DFT results

Within MACE-MPA-0+D3(BJ) (machine-learned potential), scandium tantalate (ScTaO$_4$) [Cmmm] is found to have a bulk modulus of 198 GPa.
Within GFN1-xTB (tight binding), ZrSi$_5$N$_8$ [I$\bar{4}$] (remark: doubtful: the cell is unstable against strain in DFT) is found to have a bulk modulus of 194 GPa.
copper (Cu) [Fm$\bar{3}$m] was studied in SevenNet-0 (machine-learned potential), where its bulk modulus equals 143 GPa. In experiments on it, the bulk modulus is 140 GPa (fcc).
In$_2$GaAlSb$_4$ [Pmm2] was studied in PET-OMAD-S (machine-learned potential), where its bulk modulus equals 44 GPa.
Within MACE-MPA-0 (machine-learned potential), Sc$_3$BSn [Pm$\bar{3}$m] is found to have a bulk modulus of 71 GPa.
Within PBEsol, BaCd$_2$P$_2$ [P$\bar{3}$m1] is found to have a bulk modulus of 59 GPa.
Within PBE, Ga$_4$PAs$_3$ [Pmm2] is found to have a bulk modulus of 67 GPa.
Zn5In [R32] was studied in PET-OMAD-S (machine-learned potential), where its bulk modulus equals 66 GPa.
Within PET-MAD-S 1.6 (machine-learned potential), Cs3Cl2Br [Immm] is found to have a bulk modulus of 13 GPa.
Within PET-OMAD-S (machine-learned potential), Mg3ZnSe4 [P3m1] is found to have a bulk modulus of 49 GPa.
Hg$_2$SeTe [P$\bar{4}$m2] (on the lattice of Cd2SeTe) was studied in PBE, where its bulk modulus equals 42 GPa.
Within PBE, L12 LaTl$_3$ is found to have a bulk modulus of 44 GPa.
Within PET-OMAD-S (machine-learned potential), Tl$_2$Al$_5$ [C2/m] is found to have a bulk modulus of 47 GPa.
Within PET-MAD-S 1.6 (machine-learned potential), Na3RbF4 [Cmmm] is found to have a bulk modulus of 42 GPa.
Ba$_2$GaTaN$_4$ [P4mm] was studied in MACE-MPA-0+D3(BJ) (machine-learned potential), where its bulk modulus equals 112 GPa.
AgAl7 [P-6m2] was studied in EAM (force field), where its bulk modulus equals 88 GPa.
niobium phosphide (NbP) [Fm$\bar{3}$m] was studied in PBE, where its bulk modulus equals 171 GPa. As measured, NbP (I41md) has a bulk modulus of 207 GPa (synchrotron XRD in a diamond anvil cell).
Within PBEsol, Ga$_3$BIn [Pm$\bar{3}$m] is found to have a bulk modulus of 70 GPa.
tungsten diselenide (WSe$_2$) [Pa$\bar{3}$] was studied in GFN1-xTB (tight binding), where its bulk modulus equals 300 GPa. In experiments on WSe2 (P63/mmc), the bulk modulus is 72 GPa.
Within PBE+D3(BJ), HfTiS$_4$ [P$\bar{3}$m1] is found to have a bulk modulus of 41 GPa.
K2Ba3Sr3 [R3m] was studied in SevenNet-0 (machine-learned potential), where its bulk modulus equals 16 GPa.
Within PBEsol, yttrium phosphide (YP) [Fm$\bar{3}$m] is found to have a bulk modulus of 92 GPa.
NiAl [R-3m] (started as C2/m) was studied in AM05, where its bulk modulus equals 160 GPa. Measurements on NiAl (Pm-3m) find a bulk modulus of 166 GPa.
cesium copper trichloride (CsCuCl$_3$) [Pm$\bar{3}$m] was studied in SCAN, where its bulk modulus equals 43 GPa. Measurements on CsCuCl3 (distorted hexagonal perovskite, P6522) find a bulk modulus of 17 GPa (300 K, synchrotron powder XRD in diamond anvil cell).